Calculated properties

Q: What does r2SCAN meta-GGA give for tetragonal ScIn₃ (I4/mmm) (in the unit cell of YIn₃)?
A: The electronic DOS in a window of about ±0.2 eV centered on the Fermi energy is 0.561 states/eV per atom, the mean Fermi velocity ⟨vF⟩ is 7.087 10⁵ m/s, the Drude plasma energy ħω_p averaged over directions is 5.797 eV, the unscreened plasma energy in the basal plane is 5.644 eV, the bare c-axis plasma frequency ωp,c is 6.093 eV and the direction-averaged ρλ is 11.28 10⁻¹⁶ Ω m².

Task: estimate the r2SCAN meta-GGA result for Nb2CuGe (P4/mmm).
Answer: electronic DOS in a window of about ±0.2 eV centered on the Fermi energy 0.389 states/eV per atom and mean Fermi velocity ⟨vF⟩ 5.609 10⁵ m/s

Q: What does HSE06 hybrid DFT give for Cu2HgSnTeSe3 (Cm)?
A: The electron effective mass is 0.05 m0.

Q: What does r2SCAN meta-GGA give for tetragonal Bi₂O₂Se (I4/mmm)?
A: The calculated band gap is 0.83 eV.

Q: What does PET-OMat-S (machine-learned potential) give for Ga3P2As (I-4m2) (-2% biaxial strain in the (001) plane)?
A: The strain energy is 6.864 meV atom⁻¹ and the mean biaxial stress (tension positive) is -2.580 GPa.

Q: What does DFT (PBEsol) give for trigonal CdHg₅Te₆ (P3m1) (uniaxial [0001] strain of -0.8%) (remark: without LO-TO splitting)?
A: The top zone-centre optical mode is 149 cm^-1.

Task: estimate the r2SCAN meta-GGA result for β-WB (Cmcm) (uniaxial [001] strain of -0.5%).
Answer: mean atomic volume 10.3 A^3/atom
Experiment gives unstrained WB (I41/amd) a volume of 10.27 Å³/atom (diffraction).

Q: What does HSE06 hybrid DFT give for monoclinic Au₅In (C2/m)?
A: The formation energy per atom is -0.10 eV/atom.

Q: What does DFT-LDA give for Hf3Se4Te2 (C2/m)?
A: The electronic DOS in a window of about ±0.2 eV centered on the Fermi energy is 0.136 states/eV per atom.

Q: What does r2SCAN meta-GGA give for monoclinic Ba₄Y₃LuO₁₀ (Cm) (-3% (010) biaxial strain)?
A: The calculated band gap is 2.93 eV.

Q: What does DFT (PBEsol) give for tetragonal KNaSe (P4/nmm)?
A: The Voigt–Reuss–Hill shear modulus is 12.26 GPa, the E_VRH is 31.01 GPa, the elastic constant C11 is 41.56 GPa, the elastic constant C12 is 6.24 GPa and the elastic constant C13 is 16.27 GPa.

Task: estimate the vdW-DF3-opt1 result for tetragonal K₂GaH₅ (P4/mmm) (remark: without LO-TO splitting).
Answer: top zone-centre optical mode 1415 cm^-1

Q: What does M05-2X give for LiNaAg2Se2 (P-3m1)?
A: The calculated minimum vertical band gap is 3.644 eV.

Q: What does DD-r2SCANH give for tetragonal ScTi₂TaO₈ (I4̄m2)?
A: The calculated band gap is 4.93 eV.

Q: What does DFT (PBEsol) give for orthorhombic Mg₃Ni₄Pd₂Sb₃ (Imm2)?
A: The formation energy per atom is -0.35 eV/atom.

Q: What does r2SCANh give for orthorhombic CaMgSeS (Amm2) ([010] axis strained by -3.6%, remaining dimensions unchanged)?
A: The calculated band gap is 3.68 eV.

Task: estimate the HSE06 hybrid DFT result for Hf3TiRh4Bi4 (P-43m).
Answer: calculated minimum vertical band gap 1.143 eV

Task: estimate the evGW0@r2SCAN result for vacancy-ordered double perovskite Rb₂SnCl₆ (uniaxial [001] strain of +2%).
Answer: calculated minimum vertical band gap 5.733 eV
Experiment gives unstrained Rb2SnCl6 (Fm-3m) an optical gap of 4.42 eV (powder, diffuse reflectance).

Q: What does r2SCAN meta-GGA give for cubic Hf3N4 (I-43d) (+1.5% uniaxial strain along [110]) (remark: without LO-TO splitting)?
A: The top zone-centre optical mode is 701 cm^-1.

Task: estimate the vdW-DF3-opt2 result for orthorhombic ScSbO₄ (Cmmm).
Answer: calculated minimum vertical band gap 1.447 eV

Q: What does vdW-DF3-opt2 give for AgGaSe2 (P-4m2) (remark: doubtful: it includes the strain energy of another functional's geometry)?
A: The ΔE (vs. I4̄2d phase) is 32.85 meV atom⁻¹.

Task: estimate the r2SCAN+D3(BJ) result for BiY3Se6 (Pm).
Answer: formation energy per atom -1.72 eV/atom

Task: estimate the r2SCAN meta-GGA result for MgCdZn2Te4 (Cm).
Answer: formation energy per atom -0.68 eV/atom

Q: What does r2SCAN meta-GGA give for tetragonal ordered InP₀.₈Sb₀.₂ (I4̄m2)?
A: The lowest optical phonon frequency at Γ (imaginary shown as negative) is 39.45 cm^-1.

Q: What does HSE06 hybrid DFT give for tetragonal BaRhCoSb₂ (I4̄m2)?
A: The lowest optical phonon frequency at Γ (imaginary shown as negative) is 54.26 cm^-1.

Q: What does HSE06 hybrid DFT give for fluorite-type PtSn2 (Fm-3m)?
A: The mean atomic volume is 22.6 A^3/atom.
In experiments on it, the volume is 22.19 Å³/atom (diffraction).

Task: estimate the HSE06+D3 result for orthorhombic SiHF₃ (Cmc2₁).
Answer: d_max from H to its first coordination shell 1.451 Å

Q: What does HSE06 hybrid DFT give for monoclinic Ta₃W₂Mo (P2/m)?
A: The lowest optical phonon frequency at Γ (imaginary shown as negative) is 104.5 cm^-1.

Q: What does DFT (PBEsol) give for Hf2Mo3VC6 (P3m1)?
A: The calculated band gap is 0.00 eV.

Q: What does r2SCAN meta-GGA give for tetragonal FeGe₂ (I4/mcm)?
A: The net magnetic moment μ is 0.56 Bohr magnetons per atom.

Q: What does DFT (PBEsol) give for monoclinic Ga₂AlB₃N₂P₄ (Cm) (+0.75% (001) biaxial strain) (remark: doubtful: the gap is so narrow that the bands may be crossed or inverted)?
A: The calculated minimum vertical band gap is 0.106 eV.

Q: What does HSE06 hybrid DFT give for Ti6NbMoGe4 (C2/m)?
A: The mean atomic volume is 15.6 A^3/atom.